According to DFT-PBE, Cs3SbF6 (space group No. 225) has a crystallographic density Dx of 4.04 g cm⁻³, a decomposition energy ΔEd (compound minus competing phases) of 57 meV atom⁻¹ and an atomization energy per atom of 3.75 eV per atom.
At the r²SCAN, on the structure from r²SCAN, of the electrons alone, at long wavelengths level, Cd(CN)2 (space group No. 12) shows a r2SCAN refractive index of 1.605 and a r²SCAN-calculated refractive index anisotropy Δn of 0.331.
At the DFT-r2SCAN level, Ba2Cr3CoAs4 (space group C2/m) shows a net magnetic moment μ of 0.00 μB per atom.
At the r²SCAN+U level, Mn2WF7 (space group No. 12) shows a crystallographic density Dx of 4.53 g cm⁻³ and a decomposition energy ΔEd (compound minus competing phases) of 63 meV atom⁻¹.
At the DFT-r2SCAN level, AuIn2 (space group No. 42) shows a mean atomic volume of 25.2 A^3/atom. In experiments on AuIn2 (Fm-3m), the volume is 22.91 Å³/atom (diffraction).
According to DD-r²SCANH with spin-orbit coupling, LuAsO3 (space group No. 148) has a lowest direct band-to-band transition energy minus band gap in DD-r2SCANH of 0.53 eV.
According to DFT-r2SCAN, zinc chromate (space group No. 227) has a mean atomic volume of 11.8 A^3/atom.
At the r²SCAN+U level, lithium nickel phosphate (space group No. 7) (element: Li) shows a hull distance of the fully Li-depleted structure of 187 meV atom⁻¹.